First-principles data

inverse perovskite Yb3SnO was studied in DFT (PBE), where its density equals 10.12 g/cm³, its mean distance to the nearest neighbour equals 2.573 Å, its lattice constant a equals 4.751 Å and its mean distance from the Yb site to its 2 nearest neighbours equals 2.376 Å. In experiments on it, a = 4.837 Å (diffraction). Within DFT (PBEsol), Pb2FeTeO6 in Fm-3m is found to have a largest spin moment on one atom of 3.661 μB. BiNbC2 in P63mc was studied in PBE+D3(BJ), where its formation energy equals 0.84 eV per atom. Within r2SCAN meta-GGA, Ga (elemental gallium) in Cmce is found to have a density of states within about 0.2 eV of the Fermi level of 0.156 states/eV per atom. rock-salt indium monophosphide was studied in r2SCAN meta-GGA, where its formation energy equals -0.10 eV per atom. When InP (F-43m) is measured, the formation enthalpy is -22 kcal/mol. Sn3SiC4 in P-43m (biaxially strained by -0.75% in the (001) plane) was studied in PET-OMAD-S (machine-learned potential), where its energy relative to the unstrained cell equals 1.156 meV/atom and its mean in-plane stress, positive in tension equals -1.778 GPa. B20 RuGe (+1.5% biaxial strain parallel to (001), zero out-of-plane strain) was studied in DFT (PBEsol), where its energy relative to the unstrained cell equals 7.999 meV/atom and its mean in-plane stress, positive in tension equals 5.877 GPa. Within SevenNet-0 (machine-learned potential), Mn6SnGeC2 in P4/mmm is found to have a bulk modulus of 208 GPa. Within PET-OMat-S (machine-learned potential), CuSiP2 in I-42d is found to have a volume of 18.0 Å³ per atom. TiTaCo6 in P4/mmm (biaxially strained by +4.5% in the (100) plane) was studied in WC, where its density of states within about 0.2 eV of the Fermi level equals 1.105 states/eV per atom, its spin polarisation near the Fermi level equals -70.61 % and its largest spin moment on one atom equals 1.183 μB. Within DFT (PBEsol), Li4SrSe2Br2 in P4/mmm is found to have a hole mass (harmonic mean over directions) of 0.767 m_e. MgTiO3 (magnesium titanium trioxide) in I4/mcm (in the MgHfO3 lattice) was studied in HSE06 hybrid DFT, where its theoretical band gap equals 3.38 eV. In experiments on unstrained MgTiO3 (R-3), the band gap is 3.7 eV (298 K). Within DFT (PBEsol), TaWCSi in C2/m (-1.2% biaxial strain in the (001) plane) is found to have a volume of 12.7 Å³ per atom. Ta4MoS8 in P-3m1 was studied in PBE+D3(BJ), where its theoretical band gap equals 0.00 eV. Ti3VSi2Ge2 in Pmmm (-1.6% biaxial strain in the (001) plane) was studied in DFT (PBE) (remark: doubtful: the average over energy may be far from the value at the Fermi level itself, and can even change the other way), where its density of states within about 0.2 eV of the Fermi level equals 0.674 states/eV per atom. Within DFT (PBEsol), MoSi2-type FeAl2 in I4/mmm (remark: doubtful: the gap is so narrow that the bands may be crossed or inverted) is found to have a theoretical smallest direct gap of 0.414 eV. A sheet of PdTaNbS6 was studied in PW91, where its density of states within about 0.2 eV of the Fermi level equals 0.166 states/eV per atom. Within DFT (PBE), cubic mercury difluoride is found to have a volume of 15.0 Å³ per atom. Experimentally, HgF2 (Fm-3m) has a volume of 14.17 Å³/atom (diffraction). Within r2SCAN meta-GGA, In2AlSb3 in Imm2 is found to have a volume of 33.2 Å³ per atom. Pb3ZnS2Se2 in Cm was studied in DFT (PBEsol), where its theoretical smallest direct gap equals 1.381 eV. Within DFT (PBE), GeSi4C5 in I-4m2 (biaxially strained by +2.4% in the (001) plane) is found to have a volume of 11.2 Å³ per atom. A 2D sheet of PbSe (lead monoselenide) (+0.5% in-plane uniaxial strain perpendicular to the shortest lattice vector) was studied in r2SCAN meta-GGA, where its energy relative to the unstrained cell equals 0.115 meV/atom and its uniaxial stress, positive in tension equals 0.172 N/m. zinc-blende ZnSe in F-43m was studied in PBE+D3(BJ) (remark: without LO-TO splitting), where its highest zone-center phonon frequency equals 209 cm⁻¹. As measured, it has a highest zone-centre phonon of 205 cm⁻¹ (zinc blende, powder, 300 K, Raman scattering). rock-salt zinc monoxide (+1% biaxial strain parallel to (001), zero out-of-plane strain) was studied in DFT (PBEsol) (remark: without LO-TO splitting), where its highest zone-center phonon frequency equals 239 cm⁻¹. In the lab, unstrained ZnO (P63mc) shows a highest zone-centre phonon of 551.7 cm⁻¹ (single crystal, 10 K, inelastic neutron scattering).